At the r2SCAN meta-GGA level, SrGaAsO (space group P63mc) shows a calculated Kane energy E_P of the lowest direct interband transition of 12.94 eV and a calculated absorption onset relative to the band gap of 0.02 eV.

When Gd(OH)3 (P63/m) is measured, the saturation moment per atom is 0.9986 μB (powder, in a saturating field, 2 K, SQUID magnetisation). At the r2SCAN meta-GGA level, hexagonal gadolinium hydroxide shows a largest site-resolved magnetic moment of 6.91 Bohr magnetons, a magnetization of 0.00 T and an E(lowest non-FM order) − E(FM) of -1 meV per magnetic atom.

According to r2SCAN+D4, AlSeCl7 (space group R3m) has a magnetic moment per atom of 0.00 μ_B/atom.

According to r2SCAN meta-GGA, Ca2ScTaO6 (space group P21/c) (temperature: 300, grain: 20) has a r2SCAN Boltzmann-transport lattice thermal conductivity κ_l along the best-conducting direction at room temperature of 5.42 W/m·K, a directionally averaged lattice thermal conductivity κ_l at room temperature for a monoisotopic composition (Peierls–Boltzmann equation, r2SCAN) of 5.02 W/m·K, a four-phonon scattering rate of heat-carrying phonons normalized to their total rate at room temperature (Boltzmann equation, r2SCAN functional) of 8 % and a MFP below which phonons contribute 50% of κ_lat at room temperature (r²SCAN, BTE) of 35.0 nm.

According to PBEsol, harmonic, Li3IrAl2 (space group P-3m1) has a lowest Γ-point optical phonon frequency (PBEsol, negative if imaginary) of 143 1/cm, a PBEsol wavenumber of the highest mode at q = 0 with no LO-TO correction of 438 1/cm, a PBEsol frequency of the softest cell-doubling mode (negative values denote imaginary modes) of 50 1/cm, a GGA-PBEsol frequency of the leading phonon instability (negative, 0 if absent) of 0 1/cm, an upper edge of the PBEsol phonon spectrum of 450 1/cm and a centroid of the PBEsol phonon density of states of 274 1/cm.

At the r2SCAN with independent particles and HSE06's gap level, B4P4N4Se3 (space group C2/m) shows an electronic contribution to the relative permittivity at the independent-particle level of 4.40, a V-number of 15.3, a polarization anisotropy of the absorption onset of 0.35 eV, a theoretical maximum solar cell efficiency for a film 500 nm thick of 3.0 % and a linear absorption coefficient at a wavelength of 589 nm of 0.00 per μm.

According to r2SCAN with independent particles and HSE06's gap, where absorption reaches 1 per μm, K7SbS6 (space group R3) has an optical absorption edge taken at α = 1 μm⁻¹ of 1.46 eV.

At the r2SCAN, of the electrons alone, at long wavelengths level, Ra4PtSe3 (space group P4/mmm) shows a birefringence of 0.093 and a refractive index (RI) of 2.414.

At the phonons alone in r2SCAN, at 300 K level, Li2NiSi (space group F-43m) shows an electron mean free path λ at room temperature (r2SCAN) of 10.0 nm.

Experiment gives GaSe (P63/mmc) an electronic permittivity of 7.44 (hexagonal, in the basal plane). According to r2SCAN meta-GGA, beta-gallium selenide has a r2SCAN-calculated ε_inf of 6.73.

At the r2SCAN meta-GGA level, RaB2C2 (space group I4/mcm) shows a density of 6.44 g cm⁻³, a decomposition energy (negative if stable) of 48 meV atom⁻¹ and a cohesion energy of 6.00 eV atom⁻¹.

According to HSE06 hybrid DFT, LiBaSb (space group P63/mmc) has a calculated direct gap E_g^dir of 1.45 eV and a calculated band gap with SOC of 1.05 eV.

At the r2SCAN+rVV10 level, CuSe2Br (space group P21/c) shows a density of 5.00 g cm⁻³, a decomposition energy (negative if stable) of -23 meV atom⁻¹ and a cohesion energy of 2.99 eV atom⁻¹.

At the r2SCAN+rVV10 level, CaPb2P2 (space group P63/mmc) shows an electron density-of-states effective mass of 0.95 m_e, a lightest principal electron mass of 0.26 m_e, a m*_e along the heaviest axis of 0.33 m_e, a vertical energy gap from the conduction band edge to the next band up of 0.69 eV, a density of states effective mass of holes m_dh of 0.29 m_e and a m_h* along the lightest direction of 0.12 m_e.

At the r2SCAN meta-GGA level, BaOI (space group R-3m) shows a density of 5.16 g cm⁻³, a decomposition energy (negative if stable) of 128 meV atom⁻¹ and a cohesion energy of 4.17 eV atom⁻¹.

According to PBE0, MgZn3Ti2O8 (space group C2/c) has a magnetic moment per atom of 0.00 μ_B/atom.